Calculated properties

cesium ditungstate in P2$_{1}$/c
functional: r2SCAN
atomic volume: 17.0 Å3/atom

Ti$_{3}$Te$_{2}$O$_{12}$ in R-3
functional: HSE06
atomic volume: 16.5 Å3/atom

Mn$_{4}$SiBi$_{2}$ in I4/mcm
functional: r2SCAN
atomic volume: 19.1 Å3/atom

NaBa$_{2}$AlO$_{4}$ in P2$_{1}$3
functional: HSE06
atomic volume: 17.2 Å3/atom

CsSnTe2 in I4/mcm
functional: r2SCAN+rVV10
atomic volume: 39.1 Å3/atom

Ga3AlO6 in Ia-3
functional: r2SCAN
atomic volume: 9.7 Å3/atom

GaAlS3 in Cc
functional: r2SCAN+rVV10
atomic volume: 21.4 Å3/atom

HfV$_{3}$OF$_{17}$ in Pc
functional: r2SCAN+U+rVV10
atomic volume: 12.5 Å3/atom

In$_{2}$Zr$_{6}$C$_{3}$S$_{6}$ in P-31m
functional: r2SCAN
atomic volume: 19.2 Å3/atom

GaAsO3 in P6322
functional: r2SCAN+rVV10
atomic volume: 13.1 Å3/atom

MnOs in Pm-3m
functional: r2SCAN
atomic volume: 13.4 Å3/atom

lithium nitridoferrate(III) in Ibam
functional: r2SCAN
atomic volume: 9.2 Å3/atom

BaPd5 in P6/mmm
functional: r2SCAN
atomic volume: 19.3 Å3/atom

RbAgCuVTe$_{4}$ in Ama2
functional: r2SCAN
atomic volume: 32.7 Å3/atom

Ba$_{7}$SnV$_{16}$O$_{40}$(SeO$_{3}$)$_{8}$ in Pm
functional: r2SCAN
atomic volume: 14.1 Å3/atom

cubic trizirconium tetranitride
functional: r2SCAN
atomic volume: 11.1 Å3/atom
experimental value: volume = 10.94 Å³/atom (diffraction)

Nb$_{2}$O in P-31m
functional: r2SCAN
atomic volume: 13.7 Å3/atom

KB$_{3}$CN$_{2}$ in Amm2
functional: r2SCAN
atomic volume: 13.0 Å3/atom

PaPt$_{3}$ in Pm-3m
functional: r2SCAN
atomic volume: 18.1 Å3/atom

Y$_{2}$PtTe$_{2}$ in R-3m
functional: r2SCAN
atomic volume: 32.3 Å3/atom

BiSc$_{2}$O$_{3}$Cl$_{3}$ in P31m
functional: r2SCAN+rVV10
atomic volume: 18.1 Å3/atom

Ga$_{24}$B$_{8}$N$_{31}$F in P1
functional: HSE06
atomic volume: 10.6 Å3/atom

nine-layer rhombohedral barium ruthenium trioxide
functional: r2SCAN
atomic volume: 13.8 Å3/atom
experimental value: volume = 13.78 Å³/atom (diffraction)

Ge$_{3}$Mo$_{2}$O$_{12}$ in P2/m
functional: r2SCAN+rVV10
atomic volume: 10.6 Å3/atom

NiNb$_{29}$N$_{50}$ in Amm2
functional: r2SCAN
atomic volume: 12.8 Å3/atom

Li3Fe5O8 in P21/m
functional: r2SCAN+U
atomic volume: 9.5 Å3/atom

zircon-type lanthanum orthovanadate
functional: HSE06
atomic volume: 15.1 Å3/atom
experimental value: LaVO4 (P21/c): volume = 13.91 Å³/atom (diffraction)

CaY4Bi4Te in I4/mmm
functional: r2SCAN
atomic volume: 31.7 Å3/atom

BeSiP2 in Pna21
functional: r2SCAN+rVV10
atomic volume: 16.6 Å3/atom

LiNiTi(PO$_{4}$)$_{2}$ in P2$_{1}$/m
functional: r2SCAN+U
atomic volume: 10.8 Å3/atom

strontium yttrate in R3m
functional: HSEsol
atomic volume: 16.2 Å3/atom
experimental value: SrY2O4 (Pnma): volume = 14.58 Å³/atom (diffraction)

LuZr2NiPt2Sn2Bi in C2221
functional: r2SCAN
atomic volume: 21.6 Å3/atom